First-principles data

Calculations on cubic Gd2O3 (Ia-3, No. 206) with DFT-r2SCAN (remark: the magnetic order is undecided) yield a maximum local magnetic moment of 6.86 μB, a J_s of 0.00 T and an energy of the lowest non-ferromagnetic order relative to the ferromagnetic state of -5 meV per magnetic atom.
Calculations on tetragonal Gd4NaS5 (I4/m, No. 87) with DFT-r2SCAN yield a maximum local magnetic moment of 7.03 μB, a J_s of 0.00 T, an absolute spin polarisation at the Fermi level of 0.00 % and an energy of the lowest non-ferromagnetic order relative to the ferromagnetic state of -33 meV per magnetic atom.
When ZrZn2 (Fd-3m) is measured, the saturation magnetisation is 0.04 T. With DFT-r2SCAN, we obtain for C15 ZrZn2 (Fd-3m) a maximum local magnetic moment of 0.70 μB, a J_s of 0.26 T, an absolute spin polarisation at the Fermi level of 12 % and an energy of the lowest non-ferromagnetic order relative to the ferromagnetic state of 51 meV per magnetic atom.
With DFT-r2SCAN, we obtain for hexagonal Al3PtZr2 (P6_3/mmc, No. 194) (remark: the magnetic order is undecided) a maximum local magnetic moment of 0.30 μB, a J_s of 0.00 T, an absolute spin polarisation at the Fermi level of 0.00 % and an energy of the lowest non-ferromagnetic order relative to the ferromagnetic state of -4 meV per magnetic atom.
Calculations on tetragonal IrSc2O6 (P4_2/mnm, No. 136) with DFT-r2SCAN yield a maximum local magnetic moment of 1.10 μB, a J_s of 0.00 T and an energy of the lowest non-ferromagnetic order relative to the ferromagnetic state of -67 meV per magnetic atom.
Calculations on trigonal Co3MnGe2 (P-3m1, No. 164) with DFT-r2SCAN yield a maximum local magnetic moment of 3.34 μB, a J_s of 1.03 T, an absolute spin polarisation at the Fermi level of 48 % and an energy of the lowest non-ferromagnetic order relative to the ferromagnetic state of 17 meV per magnetic atom.
Calculations on La5Pt2O12 (C2/m) with DFT-r2SCAN (remark: the magnetic order is undecided) yield a maximum local magnetic moment of 0.17 μB, a J_s of 0.04 T and an energy of the lowest non-ferromagnetic order relative to the ferromagnetic state of 0.0 meV per magnetic atom.
With DFT-r2SCAN, we obtain for orthorhombic AlW3V4 (Pmmm, No. 47) (remark: the magnetic order is undecided) a maximum local magnetic moment of 0.37 μB, a J_s of 0.00 T, an absolute spin polarisation at the Fermi level of 0.00 % and an energy of the lowest non-ferromagnetic order relative to the ferromagnetic state of -1 meV per magnetic atom.
As measured, Fe0.75Pt0.25 (Pm-3m) has a saturation moment per atom of 2.15 μB. As measured, PtFe3 (Pm-3m) has an ordered moment of 2.7 μB (for Fe). Calculations on cubic PtFe3 (Fm-3m, No. 225) with DFT-r2SCAN yield a maximum local magnetic moment of 3.15 μB, a J_s of 2.11 T, an absolute spin polarisation at the Fermi level of 54 % and an energy of the lowest non-ferromagnetic order relative to the ferromagnetic state of 193 meV per magnetic atom.
With DFT-r2SCAN, we obtain for V7W (Im-3m) a maximum local magnetic moment of 0.59 μB, a J_s of 0.00 T, an absolute spin polarisation at the Fermi level of 0.00 % and an energy of the lowest non-ferromagnetic order relative to the ferromagnetic state of -5 meV per magnetic atom.
With DFT-r2SCAN, we obtain for MoFe2B4 (Immm) a maximum local magnetic moment of 1.92 μB, a J_s of 0.00 T, an absolute spin polarisation at the Fermi level of 0.00 % and an energy of the lowest non-ferromagnetic order relative to the ferromagnetic state of -85 meV per magnetic atom.
With r2SCAN+rVV10, we obtain for trigonal Mn2CdCl6 (P-31m, No. 162) (remark: the magnetic order is undecided) a maximum local magnetic moment of 4.46 μB, a J_s of 0.56 T and an energy of the lowest non-ferromagnetic order relative to the ferromagnetic state of -1 meV per magnetic atom.
With DFT-r2SCAN, we obtain for orthorhombic FeLiSiO4 (Pna2_1, No. 33) a maximum local magnetic moment of 3.71 μB, a J_s of 0.00 T and an energy of the lowest non-ferromagnetic order relative to the ferromagnetic state of -13 meV per magnetic atom.
With r2SCAN+U, we obtain for tetragonal Ti2MnCaO6 (P4_2mc, No. 105) a maximum local magnetic moment of 4.21 μB, a J_s of 0.00 T and an energy of the lowest non-ferromagnetic order relative to the ferromagnetic state of -5 meV per magnetic atom.
With DFT-r2SCAN, we obtain for tetragonal BiIn2Pu (P4/mmm, No. 123) a maximum local magnetic moment of 5.37 μB, a J_s of 0.00 T, an absolute spin polarisation at the Fermi level of 0.00 % and an energy of the lowest non-ferromagnetic order relative to the ferromagnetic state of -96 meV per magnetic atom.
With r2SCAN+U, we obtain for Ni2FeSbO6 (R3) a maximum local magnetic moment of 3.92 μB, a J_s of 0.11 T and an energy of the lowest non-ferromagnetic order relative to the ferromagnetic state of -61 meV per magnetic atom.